Relaxed structures from a DFT study of As on Zr's site in ZrO2 (P21/c)

They can include metastable forms, forms that only their symmetry keeps from distorting, and reference structures, such as a clean host or a free molecule. Many lattices were held, and may come from another functional.

A supercell with the defect (1 As, 48 O and 23 Zr atoms, charge -1), relaxed in HSE06:
72
Lattice="6.0068 -5.2037 -5.2576 6.0068 5.2037 -5.2576 9.4308 0 5.2269" pbc="T T T"
As 13.278 0.308 -8.868
O 11.202 1.452 -7.853
O 11.704 -1.44 -7.707
O 13.725 0.935 -7.179
O 8.479 0.842 -7.051
Zr 10.255 -0.216 -6.808
Zr 15.465 -0.218 -6.754
Zr 7.312 -2.833 -6.369
Zr 7.31 2.416 -6.363
O 14.202 -1.686 -6.1
O 9.069 3.472 -6.064
O 9.042 -1.727 -6.023
O 16.072 1.272 -5.396
O 10.902 1.264 -5.317
O 6.161 3.826 -5.295
O 6.258 -1.274 -5.135
O 11.398 -1.257 -5.129
O 16.522 -1.258 -5.141
O 13.275 1.672 -4.536
O 8.119 -3.515 -4.44
O 8.078 1.773 -4.426
Zr 9.849 -2.354 -4.167
Zr 14.961 -2.39 -4.183
Zr 9.818 2.795 -4.179
Zr 14.959 2.833 -4.194
Zr 6.901 0.217 -3.745
Zr 12.064 0.226 -3.734
Zr 17.209 0.232 -3.725
O 8.74 4.446 -3.463
O 8.643 -0.874 -3.442
O 13.767 -0.904 -3.444
O 18.888 -0.886 -3.442
O 10.499 -3.847 -2.756
O 5.344 1.299 -2.766
O 10.493 1.344 -2.751
O 15.613 1.352 -2.779
O 5.857 -1.303 -2.521
O 10.965 -1.322 -2.524
O 16.083 -1.349 -2.532
O 10.949 3.868 -2.513
O 12.812 -4.299 -1.869
O 12.848 0.928 -1.877
O 2.526 0.877 -1.831
O 7.682 0.902 -1.847
Zr 4.24 -0.22 -1.554
Zr 9.381 -0.212 -1.547
Zr 14.539 -0.226 -1.541
Zr 6.423 -2.801 -1.109
Zr 11.65 -2.805 -1.116
Zr 6.464 2.376 -1.129
Zr 11.646 2.385 -1.104
O 8.18 -1.701 -0.82
O 13.306 -1.656 -0.805
O 13.249 3.577 -0.789
O 15.101 -3.815 -0.296
O 15.207 1.227 -0.145
O 4.915 1.262 -0.127
O 10.065 1.271 -0.15
O 5.385 -1.275 0.104
O 10.515 -1.26 0.079
O 12.38 -3.485 0.779
O 7.25 1.705 0.778
O 12.415 1.704 0.761
Zr 14.148 -2.441 1.084
Zr 14.137 2.869 1.065
Zr 6.054 0.227 1.521
Zr 11.225 0.209 1.485
O 7.742 -0.916 1.825
O 12.93 -0.908 1.805
O 9.656 1.327 2.434
O 10.114 -1.326 2.666
Zr 8.552 -0.212 3.722
